First-principles data

RuCo3 in P-6m2 was studied in PBEsol+SOC, where its DOS within ~0.2 eV of E$_{F}$ equals 1.036 states/eV per atom, its maximum atom-resolved spin moment equals 1.612 μ_B and its maximum absolute local orbital moment equals 0.066 μ_B.
Within r²SCAN, substitutional cobalt on the aluminum site (Co$_\text{Al}$) in Cu$_{3}$AlTe$_{4}$ (copper aluminum telluride) in P$\bar{4}$3m (1 in 4) is found to have a length of lattice vector a of 5.822 Å, a doped-site bond distance d$_{avg}$, averaged over the 10 nearest neighbours of 2.778 Å and a change in cell volume per atom of -0.406 %.
Within vdW-DF-cx, a (0 0 1)-oriented surface of Ti$_{5}$Co$_{6}$Cu intermetallic in Immm (18.1 Å film) (remark: doubtful: it includes the strain energy of another functional's geometry) is found to have a γ$_{surf}$ of 2.67 J m-2.
Substitutional gallium on the carbon site (Ga$_\text{C}$) (site 3 of 4) in AgC$_{4}$NH$_{3}$I in P$\bar{1}$ (1 in 16) was studied in r2SCAN+D4 (remark: doubtful: it includes the strain energy of another functional's geometry), where its ΔE$_{sub}$ equals 2.37 eV.
Within HSE06, a (11$\bar{2}$0)-oriented AlNb$_{4}$SiC$_{2}$ surface in P$\bar{6}$m2 (6.3 Å film) is found to have a DOS within ~0.2 eV of E$_{F}$ of 0.365 states/eV per atom.
Experimentally, PbS0.5Se0.5 (alloy, Fm-3m) has a band gap of 0.33 eV (300 K). Within LDA, ordered PbS$_{0.5}$Se$_{0.5}$ in P4mm is found to have a calculated max. energy gap near E$_{F}$ of 0.304 eV.
Substitutional nickel on the silver site (Ni$_\text{Ag}$) in HgAg$_{2}$GeSe$_{2}$Te$_{2}$ in C2 (1 in 8) was studied in r²SCAN, where its length of lattice vector a equals 13.56 Å, its unit-cell edge length b equals 6.167 Å, its lattice constant c equals 6.118 Å, its doped-site bond distance d$_{avg}$, averaged over the 4 nearest neighbours equals 2.470 Å and its change in cell volume per atom equals -1.449 %.
The (11-20) surface of YZrB4 in P6/mmm (8.0 Å film) was studied in HSEsol, where its DOS within ~0.2 eV of E$_{F}$ equals 0.317 states/eV per atom.
Within r²SCAN, Sr2CaCu2 in P4/mbm is found to have a length of lattice vector a of 8.105 Å and a lattice constant c of 4.570 Å.
Substitutional cadmium on the gallium site (Cd$_\text{Ga}$) in CaZn$_{2}$GaSi (calcium zinc gallium silicide) in I$\bar{4}$m2 (1 in 5) was studied in r²SCAN, where its ΔE$_{sub}$ equals 0.41 eV.
Within PBEsol, Y$_{2}$NO in R$\bar{3}$m is found to have an average volume per atom of 13.9 Å³/atom.
Within PBEsol, substitutional palladium on the ruthenium site (Pd$_\text{Ru}$) in RuRh$_{4}$Al$_{5}$ intermetallic in P4/mmm (1 in 4) is found to have a ΔE$_{sub}$ of -0.58 eV.
The (100) surface of AgCuHgSiS4 in I-4 (8.3 Å film) was studied in r2SCAN+D3(BJ)-ATM, where its valence band maximum below the vacuum level equals 5.79 eV.
CdAg$_{2}$P$_{2}$S$_{6}$ in C2/c was studied in r2SCAN+D4, where its conduction-band effective mass equals 0.28 m0.
Within PBEsol, substitutional selenium on the gallium site (Se$_\text{Ga}$) (3-fold site) in FeGa$_{3}$ intermetallic in P4$_{2}$/mnm (1 in 24) (remark: doubtful: the moment doesn't fit the electron count, so bands are partly filled on this k-mesh) is found to have a total magnetic moment per cell of 0.693 μ_B and a maximum atom-resolved spin moment of 0.235 μ_B.
A neutral nickel-on-iridium antisite (Ni$_\text{Ir}$) (8-fold site) in Ir$_{2}$PtNiAl$_{4}$ intermetallic in P4mm (32-atom cell) was studied in r²SCAN, where its average displacement of first-nearest-neighbor atoms away from the defect site equals -0.050 Å and its greatest distance moved by any host atom equals 0.167 Å.